First-principles data

With OFR2, we obtain for Ba2CuF6 (space group I4/mmm) a net spin moment of 0.11 μ_B/atom.
Calculations on rock-salt OSr with QSGW yield a calculated lowest direct band-gap energy E_dir of 6.676 eV. Experiment gives it a smallest direct gap of 5.79 eV (NaCl structure, 2 K, at X).
With r2SCAN, we obtain for ZnTe (space group P63mc) (+1% biaxial strain in the (0001) plane) a cell volume per atom of 29.0 Å³ per atom. In the lab, unstrained ZnTe (F-43m) shows a volume of 28.22 Å³/atom (diffraction).
With TM, we obtain for Ag2TeBr6 (space group R-3) (remark: doubtful) a CBM effective mass of 0.90 mₑ.
Calculations on Bi2SnZr6 (space group P-62m) with r2SCAN+SOC yield a DOS within ~0.2 eV of EF of 0.380 states/eV per atom.
Calculations on BiO6SbSr2 (space group R-3) (P = 8 GPa) with PBEsol+D3 yield a CBM effective mass of 0.48 mₑ.
With r2SCAN, we obtain for Ba2PbSrTe4 (space group P2/m) a calculated energy band gap of 2.29 eV.
With r2SCAN, we obtain for Nb2Pt3 (space group Immm) an a-axis lattice constant of 2.802 Å, a b-axis length of 4.011 Å, a lattice parameter c of 14.30 Å, a mass per unit volume of 15.94 g/cc and a nearest-neighbor distance averaged over all atoms of 2.777 Å.
With PBEsol, we obtain for GaLiO4Zn2 (space group I-42m) a softest optical mode frequency at q = 0 (negative if unstable) of 149.0 cm^-1, a relative permittivity εr (electronic contribution, averaged over directions) of 3.999 and an isotropically averaged refractive index n(λ → ∞) of 2.000.
With vdW-DF-C09, we obtain for Fe5Si (space group P-62m) (on the lattice of Ni5Si) a net spin moment of 0.73 μ_B/atom.
With SevenNet-l3i5 (machine-learned potential), we obtain for Cu2Ge3RhSc3 (space group Amm2) a heat of formation of -0.76 eV per atom.
Calculations on In2AlBAs4 (space group Amm2) with PBEsol+D3(BJ) (remark: doubtful: it includes the strain energy of another functional's geometry) yield a heat of formation of 0.03 eV per atom.
Calculations on Mg2MnSc2 (space group I4/mmm) with LDA yield a net spin moment of 0.14 μ_B/atom.
Calculations on Pt3Se5Te (space group R3) with rev-vdW-DF2 yield a heat of formation of -0.37 eV per atom.
With r2SCAN, we obtain for Mg2N4SiSn (space group I-4) a CBM effective mass of 0.27 mₑ.
With LAK, we obtain for SrNiPdSi (space group P-6m2) a DOS within ~0.2 eV of EF of 0.525 states/eV per atom.
Calculations on Ba3OSc (space group Pm-3m) with MACE-MPA-0 (machine-learned potential) yield an isotropic aggregate VP of 3.030 km s⁻¹, a polycrystalline transverse sound velocity of 1.714 km s⁻¹ and an elastic Debye temperature θD of 172.9 K.
Calculations on CuNbO3 (space group P21/c) (+1% equibiaxial strain in (001)) with r2SCAN yield a median optical excitation energy of 3.264 eV, an E_strained − E_unstrained of 1.509 meV atom⁻¹ and a direction-averaged in-plane stress σip (positive for tension) of 2.158 GPa.
Calculations on FeMn3Ti4 (space group I4/mmm) (ordering with I4/mmm symmetry, 42% of pairs unlike) with r2SCAN yield a calculated energy band gap of 0.00 eV.
Calculations on NiPt (space group Pmmn) with r2SCAN yield a net spin moment of 0.62 μ_B/atom. As measured, NiPt (disordered, Fm-3m) has a saturation moment per atom of 0.25 μB (disordered, vibrating sample magnetometer).
With HSE06, we obtain for O9PbTa7 (space group P4/mmm) a DOS within ~0.4 eV of EF of 0.146 states/eV per atom, a Voigt–Reuss–Hill shear modulus of 131.8 GPa, a VRH Young's modulus of 334.1 GPa, a C11 of 550.4 GPa, a C12 of 115.7 GPa and a C13 of 116.2 GPa.
Calculations on C3Nb2Ta2Ti2 (space group C2/m) with optB88-vdW yield a calculated energy band gap of 0.00 eV.
Calculations on Ga4Sb2SnTe (space group Fmm2) (+2.4% equibiaxial strain in (001)) with r2SCAN+D3(BJ) yield a cell volume per atom of 29.7 Å³ per atom.
Calculations on AlCu2ScSe4 (space group Aem2) with PBEsol yield a cell volume per atom of 22.5 Å³ per atom.